Computed values

- GeO8SiZr2 (space group I-4m2, no. 119): HISS (remark: without LO-TO splitting) highest optical phonon frequency at Γ 1008 cm⁻¹
- cubic boron arsenide, biaxial ε_∥ = +1%, (110) plane: GFN1-xTB (tight binding) (remark: without LO-TO splitting) highest optical phonon frequency at Γ 695 cm⁻¹; vs experiment: unstrained BAs (zinc blende, F-43m): highest zone-centre phonon = 698 cm⁻¹ (single crystal, 294 K, Raman spectroscopy)
- Pd2In3 (space group P-3m1), +1% uniaxial strain along [11-20]: HISS (remark: doubtful: differences from other cells or methods may come from unequal k-meshes, smearings or other settings; without LO-TO splitting) highest optical phonon frequency at Γ 190 cm⁻¹
- AlGaInSb3 (space group Cc, no. 9): MACE-MPA-0 (machine-learned potential) (remark: without LO-TO splitting) highest optical phonon frequency at Γ 288 cm⁻¹
- CdPbSe4Sn2 (space group Pmmm, no. 47), sheared by +3.38% between the [100] and [010] axes: SevenNet-0 (machine-learned potential) (remark: without LO-TO splitting) highest optical phonon frequency at Γ 141 cm⁻¹
- Cd4HgSe5 (space group I-4m2, no. 119): Stillinger-Weber (force field) (remark: without LO-TO splitting) highest optical phonon frequency at Γ 257 cm⁻¹
- FeGaMg (space group I4mm, no. 107): DFT (r2SCAN) (remark: not the ground state; doubtful; without LO-TO splitting) highest optical phonon frequency at Γ 271 cm⁻¹
- Ba3Br2N4Sr (space group P1, no. 1): DFT (r2SCAN) (remark: without LO-TO splitting) highest optical phonon frequency at Γ 1278 cm⁻¹
- HfS3SeZr (space group Pm, no. 6): PET-OMat-S+D3(BJ) (machine-learned potential) (remark: without LO-TO splitting) highest optical phonon frequency at Γ 319 cm⁻¹
- TaNi5 (space group P-62m), -4.5% uniaxial strain along [0001]: EAM (force field) (remark: without LO-TO splitting) highest optical phonon frequency at Γ 340 cm⁻¹
- HgMgS4Zn2 (space group R3m, no. 160), (0001) in-plane biaxial strain of +2.4%, no out-of-plane cell relaxation: PET-MAD-S 1.6+D3(BJ) (machine-learned potential) (remark: without LO-TO splitting) highest optical phonon frequency at Γ 369 cm⁻¹
- CuNiRhZr (space group Pmmm, no. 47): SG4 (remark: without LO-TO splitting) highest optical phonon frequency at Γ 245 cm⁻¹